DFT results

Formula	Space group	Case	Method	Volume [Å³/atom]	experiment
spinel MgGa2O4	-	at 1.5 GPa	GGA-PBEsol	10.4	-
SnSi2Ge3	Cm	Cm order	r²SCAN	23.6	-
orthorhombic PdSe2	Pbca	-	optB88-vdW	20.9	volume 21.20 Å³/atom (diffraction)
CdZnTe2	P3m1	-2% uniaxial strain along [11-20]	MACE-MPA-0 (machine-learned potential)	33.0	-
Nb3Pb	Pm-3m	-	GGA-PBE	19.7	Nb3Pb (Pm-3n): volume 18.30 Å³/atom (diffraction)
Ag2Cu7Sn2In	P3m1	-	GGA-PBE	15.6	-
HPTe3	R-3	-	GGA-PBEsol	21.5	-
ordered K0.6Na0.4Cl	Immm	-	GGA-PBE	28.9	-
ErTiC4	Pmmm	-	PET-OMat-S (machine-learned potential)	9.4	-
CrFeO3	R32	+0.75% biaxial strain in the (11-20) plane	rigid-ion Morse (force field)	9.8	-
Cs2Cu2Cl3Br3	Cm	-	GGA-PBEsol	28.0	-
Ni4GeSi3	R3	-	MACE-MPA-0 (machine-learned potential)	11.7	-
NaLi2Bi3S6	C2/m	-	MACE-MPA-0 (machine-learned potential)	22.7	-
zinc-blende ZrC	F-43m	-	LDA	15.6	ZrC (Fm-3m): volume 12.98 Å³/atom (298 K, diffraction)
K5LiS3	P-62m	-	GGA-PBE	32.5	-
Mg2InAlO5	P63/mmc	-	MACE-MPA-0 (machine-learned potential)	11.7	-
BaSrTi2O6	R3m	+2% biaxial strain in the (0001) plane	GGA-PBEsol	12.7	-
Ga2PCl	P-6m2	-	rev-vdW-DF2	28.7	-
WTiS2Te2	P-6m2	-	rev-vdW-DF2	21.6	-
full-Heusler TaFe2Al	Fm-3m	-	GGA-PBEsol	12.5	-
β-Si3N4	P63/m	-1.6% uniaxial strain along [0001]	GGA-PBE	10.5	unstrained Si3N4 (P63/m): volume 10.40 Å³/atom (295 K, diffraction)
AlBSb2	P3m1	-	PET-OMat-S+D3(BJ) (machine-learned potential)	23.2	-
Ga2NI	P-6m2	-	rVV10	22.7	-
PbGe	F-43m	-1.6% uniaxial strain along [111]	LDA	30.9	-
Hf3Sn3N8	P-6	-	PET-OMAD-S (machine-learned potential)	16.6	-
CrRe2O9	P4/mmm	-	GGA-PBE	12.9	-
MgZnSi2N4	Pc	at 10 GPa	GGA-PBEsol	10.0	-
ordered Sr0.5Ca0.5TiO3	P4/mmm	-	MACE-MPA-0 (machine-learned potential)	12.0	-
ordered K0.5Li0.5Te0.25Se0.75	P3m1	at 0.5 GPa	WC	27.4	-
ordered GeS0.5Se1.5	C2	+1.2% biaxial strain in the (001) plane	GGA-PBEsol	26.3	-
ReO3-type AlF3	-	-	SCAN	11.6	AlF3 (R-3c): volume 10.90 Å³/atom (diffraction)
Hf2V2Pd4Si7	I4/mmm	-	GGA-PBE	15.1	-